Simulation summary

Co2PtSi2 (space group P4/mbm), (100) surface, 16.5 Å film by DFT-LDA (remark: doubtful: a missing or small moment may come from starting with too little spin, or none) → WF 5.1 eV
1T'-WTe2 (space group P21/m), sheet, 3 layers by rVV10 → WF 4.6 eV; vs observed: WTe2 (Pmn21): work function = 4.9 eV ((001) face, laser ARPES)